Computed values

| Formula | Space group | System | experiment | Method | Remark | Result |
|---|---|---|---|---|---|---|
| Li₂MnO₁₀V₃ | Pm, No. 6 | - | - | r²SCAN | - | highest spin moment of any atom 2.730 μ_B |
| Fe₆Ge₂O₉Pt | I4̄2m, No. 121 | - | - | r²SCAN | - | highest spin moment of any atom 3.740 μ_B |
| F₄Li₂O₄V₃ | Pm, No. 6 | - | - | PBE+U | - | highest spin moment of any atom 1.900 μ_B |
| Nd2O2Se | P-3m1 | +2% biaxial strain in the (0001) plane | - | PBE | - | highest spin moment of any atom 2.828 μ_B; avg. in-plane stress (+ = tension) 3.312 GPa; density of electronic states g(E) within roughly 0.2 eV on either side of the Fermi level 2.294 states/eV per atom; spin polarization P close to the Fermi level 100 % |
| NbO₈TaV₂ | Imm2, No. 44 | spins alternating (001) planes | - | PBEsol | - | highest spin moment of any atom 1.493 μ_B; energy relative to the solution obtained from ferromagnetic initial spins 122.3 meV per V atom |
| CoLuMnO₄ | R3m, No. 160 | -1.5% biaxial strain in the (0001) plane | - | WC | - | highest spin moment of any atom 3.607 μ_B |
| FeCl3 | Pm-3m | at 6 GPa | FeCl3 (R-3) at ambient pressure: ordered moment 4.3 μB (for Fe, 4.2 K, neutron diffraction) | SCAN | - | highest spin moment of any atom 3.717 μ_B |
| Cu2FeF4 | P4122 | - | - | PBE+U | - | highest spin moment of any atom 3.780 μ_B |
| CdI2-type FeBr2 | P-3m1 | - | ordered moment 4.4 μB (CdI2 type, for Fe, extrapolated to 0 K) | HSE06 | doubtful: the run may have ended in a false, metastable or unconverged electronic or spin state | highest spin moment of any atom 3.634 μ_B |
| AuNiO₆Y₂ | P2₁/c, No. 14 | - | - | PBE+U | - | highest spin moment of any atom 1.680 μ_B |
| CoCu₂O₃Rb | Pnma, No. 62 | - | - | PBE+U | - | highest spin moment of any atom 2.870 μ_B |
| Br₄NiSn | - | 2D form | - | PBEsol | doubtful | highest spin moment of any atom 1.361 μ_B |
| spinel cadmium thiochromite | Fd3̄m, No. 227 | - | ordered moment 3 μB (normal cubic spinel, single crystal, for Cr, 2 K, SQUID magnetometry) | PBE+U | - | highest spin moment of any atom 2.996 μ_B |
| Cu₃Fe₂O₆V | P3̄m1, No. 164 | - | - | PBE+U | - | highest spin moment of any atom 4.290 μ_B |
| S₂Te₂VW | - | 2D form, +3% biaxial strain in its plane | - | r²SCAN | - | highest spin moment of any atom 0.863 μ_B |
| Mg₂Nb₂Ni₂O₉ | P3̄c1, No. 165 | - | - | r²SCAN | - | highest spin moment of any atom 1.670 μ_B |
| MgCoPtO4 | Imma | - | - | PBE+U | - | highest spin moment of any atom 2.680 μ_B |
| Ta2ZrTiO8 | Pmm2 | - | - | SCAN | - | highest spin moment of any atom 0.819 μ_B |
| CdV2B2O7 | R-3c | - | - | r²SCAN | - | highest spin moment of any atom 1.810 μ_B |
| AlBa₂F₉Mn | P2₁, No. 4 | - | - | PBE+U | - | highest spin moment of any atom 4.660 μ_B |
| CrIr₃O₆ | Cmmm, No. 65 | - | - | r²SCAN | - | highest spin moment of any atom 3.600 μ_B |
| Cr₄Ni₃O₁₂Sr | Im3̄, No. 204 | - | - | PBE+U | - | highest spin moment of any atom 2.240 μ_B |
| chromic bromide | - | 2D form | - | PBEsol | - | highest spin moment of any atom 2.848 μ_B |
| tetragonal bismuth iron oxide | - | - | BiFeO3 (rhombohedrally distorted perovskite, R3c): ordered moment 4.11 μB (single crystal, for Fe) | HSE06 | - | highest spin moment of any atom 4.086 μ_B |
| Li2MnF6 | P42/mnm | - | - | PBEsol0 | - | highest spin moment of any atom 2.568 μ_B |
| Na2NiTiO4 | P2/m | -0.75% biaxial strain in the (100) plane | - | PBEsol+U | - | highest spin moment of any atom 1.738 μ_B |
| NaNiCrF6 | P42nm | - | - | r²SCAN | - | highest spin moment of any atom 2.900 μ_B |
| O₉Sb₂SrV₂ | Aea2, No. 41 | - | - | r²SCAN | - | highest spin moment of any atom 0.000 μ_B |
| CoSb₂V₄ | I4/mcm, No. 140 | - | - | PBE | - | highest spin moment of any atom 0.020 μ_B |
| Cs₂F₆KNi | Fm3̄m, No. 225 | - | - | PBE+U | - | highest spin moment of any atom 2.330 μ_B |
| NbO₈V₃ | P2/m, No. 10 | - | - | PBE | doubtful | highest spin moment of any atom 1.489 μ_B |
| FeHg2F6 | P-3m1 | - | - | r²SCAN | - | highest spin moment of any atom 4.250 μ_B |